Calculated properties

We ran SevenNet-0+D3(BJ) (machine-learned potential) on HfSn2SiO8 (space group C2/m) and found that its volume per atom is 11.2 Å³ per atom. We ran PBE on Bi3 Sb5 (space group No. 160) (remark: doubtful: the gap is so narrow that the bands may be crossed or inverted) and found that its calculated Eg (direct) is 0.137 eV. We ran rev-vdW-DF2 on Co1 Mn1 O7 V2 (space group No. 5) (+3% uniaxial strain along [010]) and found that its N(E) within ~0.4 eV of EF is 0.480 states/eV per atom, its spin polarization P close to the Fermi level is -42.73 % and its largest local spin magnetic moment μ_spin is 4.101 Bohr magnetons. In experiments on Al2Cu (I4/mcm), the formation enthalpy is -9.75 kcal/mol (298 K). We ran r2SCAN on khatyrkite (Al2Cu) (remark: doubtful: it includes the strain energy of another functional's geometry) and found that its E_f is -0.16 eV atom⁻¹. We ran PBE+D3(BJ) on MgCdTe2 (space group R3m) and found that its electron effective mass is 0.15 m_0. When Bi1 Cl2 Cu1 Se1 (space group No. 63) (on the lattice of CuBiSCl2) is calculated with optB88-vdW, the electron effective mass is 0.35 m_0. When Ag2 Al1 Co1 (space group No. 156) is calculated with PET-OMat-S (machine-learned potential), the stiffness matrix element C44 is 32.05 GPa, the Poisson's ratio (Hill) is 0.347, the longitudinal sound speed in the polycrystalline material is 4.302 km s⁻¹, the vt (polycrystal) is 2.083 km s⁻¹ and the Debye temperature ΘD from the average sound velocity is 280.4 K. When Co1 Ge6 Ni1 Ru1 (space group No. 156) is calculated with PET-MAD-S 1.6 (machine-learned potential), the volume per atom is 15.4 Å³ per atom. When Hg2Bi (space group P6/mmm) is calculated with PBE, the mean Fermi velocity ⟨vF⟩ is 9.106 10⁵ m/s. When ordered Ga0.5Al0.5N (space group No. 156) (P3m1 order with 17% unlike pairs) is calculated with revPBE, the energy relative to the P3m1 ordering with 33% unlike pairs is -0.236 meV atom⁻¹. When ordered MgSn0.5Ge0.5O3 (space group No. 146) is calculated with LDA, the electron effective mass is 0.33 m_0. We ran PET-OMAD-S+D3(BJ) (machine-learned potential) on In5GaTe2Se4 (space group P3m1) and found that its lowest ω_opt(Γ) (< 0 if imaginary) is 13.01 cm-1. We ran rVV10 on an atomically thin sheet of As1 Fe2 I1 (+1% uniaxial strain in its plane, at right angles to a shortest lattice vector, other dimensions held) and found that its net spin moment is 1.28 μB/atom. Experiment gives unstrained InAs (F-43m) a band gap of 0.35 eV (298 K). When zinc-blende InAs (space group F-43m) (-2% uniaxial strain along [001]) is calculated with r2SCAN (remark: doubtful: the gap is so narrow that the bands may be crossed or inverted), the calculated Eg (direct) is 0.023 eV. We ran PBE on HfO2 (space group P42/nmc) (+1.5% biaxial strain in the (001) plane) (remark: doubtful) and found that its hole conductivity effective mass (directional harmonic mean) is 1.523 m_0. We ran PBEsol on O6 Pb1 Ru1 Sr2 (space group No. 123) and found that its volume per atom is 13.8 Å³ per atom. We ran PET-OMat-S (machine-learned potential) on IrCoGeSi (space group P21) (-1.5% uniaxial strain along [100]) and found that its energy relative to the unstrained structure is 1.556 meV atom⁻¹ and its uniaxial normal stress (compression negative) is -2.533 GPa. When Al1 O3 Sc1 (space group No. 8) is calculated with PBEsol (remark: without LO-TO splitting), the ω_max(Γ) is 784 cm-1. We ran HSE06 on ordered PbZr0.5Ti0.5O3 (space group No. 99) (-3% biaxial strain in the (001) plane) and found that its calculated Eg (direct) is 3.801 eV. Experiment gives Bi2 Te3 (R-3m) a volume of 33.95 Å³/atom (diffraction). When Bi2 Te3 (space group No. 166) is calculated with PET-OMAD-S+D3(BJ) (machine-learned potential), the volume per atom is 31.5 Å³ per atom. We ran PBE+U on Eu1 Hg1 S4 Sn1 (space group No. 34) and found that its calculated k-mesh bandgap (can be wider than the actual bandgap, values under 0.1 eV given as 0) is 1.24 eV. When Ag3 Mg1 (space group No. 221) (on the lattice of MgPd3) is calculated with LDA, the N(E) within ~0.2 eV of EF is 0.255 states/eV per atom and the mean Fermi velocity ⟨vF⟩ is 12.03 10⁵ m/s. When B2 Hg2 O5 (space group No. 2) (on the lattice of Cd2B2O5) is calculated with PBE (remark: doubtful), the hole conductivity effective mass (directional harmonic mean) is 2.347 m_0. We ran PBE on Cu1 Pb3 Zr5 (space group No. 193) (-1% biaxial strain in the (0001) plane) and found that its a-axis lattice constant is 8.696 angstrom, its lattice parameter c is 5.989 angstrom, its ρ_calc is 9.664 g cm⁻³, its mean nearest-neighbour (NN) spacing is 2.856 angstrom, its minimum first-shell distance around Cu is 2.702 angstrom and its longest Cu bond length in the first coordination shell is 2.994 angstrom. In experiments on Ga0.25Al0.75N (alloy, wurtzite, P63mc), the band gap is 5.25 eV (film, 300 K, deep-UV photoluminescence). When ordered Ga0.25Al0.75N (space group No. 156) is calculated with HSE06@PBE, the calculated Eg (direct) is 4.711 eV. When Cs4Sb3Cl3 (space group Cm) is calculated with PBEsol, the N(E) within ~0.2 eV of EF is 1.062 states/eV per atom. When K2InGaSe4 (space group I-42m) is calculated with PBEsol, the lowest ω_opt(Γ) (< 0 if imaginary) is 70.81 cm-1. We ran LDA on ordered W0.25Mo0.75Te2 (space group No. 6) (at 2 GPa) and found that its N(E) within ~0.4 eV of EF is 0.333 states/eV per atom. When Ir1 Ni1 Si1 (space group No. 216) is calculated with LDA, the mean Fermi velocity ⟨vF⟩ is 3.819 10⁵ m/s. When CsCl-type MgAu is calculated with r2SCAN, the N(E) within ~0.2 eV of EF is 0.258 states/eV per atom, the mean Fermi velocity ⟨vF⟩ is 13.66 10⁵ m/s, the shear modulus (VRH average) is 33.67 GPa, the Young's modulus (Voigt–Reuss–Hill average) is 90.13 GPa, the stiffness matrix element C11 is 113.4 GPa and the stiffness matrix element C12 is 82.80 GPa. When NaLi2CuTiSe4 (space group P-42m) (-3% biaxial strain in the (001) plane) is calculated with HSE06, the calculated Eg (direct) is 2.949 eV. When InGaBAs3 (space group P3m1) is calculated with PET-OMAD-S (machine-learned potential), the bulk modulus B is 71 GPa.